First-principles data

CGeSi6 (space group Pm)
functional: SCAN
remark: doubtful: it includes the strain energy of another functional's geometry
ΔHf: 0.21 eV atom⁻¹

Mn2NiSe4 (space group Fd-3m), -0.75% uniaxial strain along [001]
functional: DFT-PBE
remark: doubtful
crystal density: 5.940 g/cm³
mean nearest-neighbour distance: 2.372 Å
distance from manganese to the closest atom in its first coordination shell: 2.510 Å
distance from Mn to its farthest first-shell neighbor: 2.518 Å
mean transverse normal strain: 0.196 %

Pb2ZrSnO6 (space group P4/mmm)
functional: DFT-PBEsol
C33: 302.4 GPa
C44: 71.03 GPa

ordered Zr0.8Hf0.2Se2 (space group Immm)
functional: DFT (LDA)
remark: doubtful: it includes the strain energy of another functional's geometry
ΔHf: -1.06 eV atom⁻¹

GaVC2 (space group P63mc)
functional: RPBE
remark: doubtful: it includes the strain energy of another functional's geometry
ΔHf: 0.36 eV atom⁻¹

MoN2Ta (space group P-3m1), -1.6% biaxial strain in the (10-10) plane
functional: DFT-PBE
density of electronic states g(E) within roughly 0.2 eV on either side of the Fermi level: 0.393 states/eV per atom
Fermi-surface average of vF: 6.016 10⁵ m/s
strain energy per atom: 11.63 meV/atom
direction-averaged in-plane stress σip (positive for tension): -11.22 GPa

ordered In0.75Ga0.25P (space group P-43m), -3% biaxial strain in the (001) plane, other dimensions held
functional: HSE06@PBE
calculated min. direct gap: 1.898 eV
observed: In0.75Ga0.25P (P63mc): band gap = 1.6 eV (nanostructure, 10 K, photoluminescence assigned to band-to-band emission)

Pb6Se7Sn2Te (space group Pm)
functional: DFT-PBEsol
a: 10.58 Å
b: 4.317 Å
lattice parameter c: 10.59 Å
crystal density: 7.872 g/cm³
mean nearest-neighbour distance: 3.015 Å
β angle of the conventional unit cell: 109.4 deg

MgTiS3 (space group P4mm)
functional: vdW-DF-C09
remark: doubtful
CBM effective mass: 0.45 m0

AlGaInN3 (space group Cm)
functional: PET-OMAD-S (machine-learned potential)
volume: 12.4 A^3/atom

Mo4S5SeTe2 (space group P3m1), at 2 GPa
functional: rev-vdW-DF2
volume: 19.4 A^3/atom

As2Ga3P (space group Imm2)
functional: GFN1-xTB (tight binding)
compression modulus: 61 GPa

HfNbP2 (space group P-3m1), P-3m1 order with 25% unlike pairs
functional: DFT-PBEsol
calculated band gap Eg: 0.00 eV

zinc silicon nitride (space group R3m)
functional: DFT (LDA)
C33: 402.0 GPa
C44: 79.28 GPa

SrSc2HfO6 (space group Imm2), +0.75% biaxial strain in the (001) plane
functional: MACE-MPA-0+D3(BJ) (machine-learned potential)
volume: 12.8 A^3/atom

AsCaMn2P (space group P3m1), at 8 GPa
functional: DFT-PBE
largest on-site spin moment: 2.983 Bohr magnetons